With r2SCAN+rVV10, we obtain for stibiocolumbite (NbSbO₄) a volume of 13.4 Å³ per atom. Experiment gives it a volume of 13.47 Å³/atom (diffraction).
Calculations on beta-LiPb [#221] with r2SCAN meta-GGA yield a volume of 22.2 Å³ per atom. As measured, it has a volume of 21.84 Å³/atom (diffraction).
With rev-vdW-DF2, we obtain for GeSbSe [#12] a volume of 28.3 Å³ per atom.
Calculations on ErPd₅As [#123] with r2SCAN meta-GGA yield a volume of 16.6 Å³ per atom.
Calculations on Li₂MgThS₄ [#121] with r2SCAN meta-GGA yield a volume of 19.8 Å³ per atom.
Calculations on Nb₂N [#164] with r2SCAN meta-GGA yield a volume of 13.7 Å³ per atom.
Calculations on KGaAl2SnP4 [P3m1] with r2SCAN+rVV10 yield a volume of 23.3 Å³ per atom.
Calculations on Ba₂Ta₆Nb₉O₃₂ [#148] with r2SCAN meta-GGA yield a volume of 12.8 Å³ per atom.
With r2SCAN meta-GGA, we obtain for Ac₄GeS₃ [#139] a volume of 30.2 Å³ per atom.
Calculations on HfCu₄Si₂ [#136] with r2SCAN meta-GGA yield a volume of 13.3 Å³ per atom.
With r2SCAN meta-GGA, we obtain for ZrTiFe4 [F-43m] a volume of 14.1 Å³ per atom.
Calculations on Al₂Mo₃O₈ [#186] (no spin) with r2SCAN meta-GGA yield a volume of 10.3 Å³ per atom.
With r2SCAN meta-GGA, we obtain for Tl2Ba2Bi2Mg11F34 [P-1] a volume of 13.0 Å³ per atom.
With r2SCAN+U, we obtain for Bi₅V₃O₁₅ [#1] a volume of 14.5 Å³ per atom.
Calculations on Pb2Te7O16 [C2] with PBE0 yield a volume of 17.8 Å³ per atom.
With HSE06 hybrid DFT, we obtain for Zn₄SiO₆ [#82] a volume of 11.6 Å³ per atom.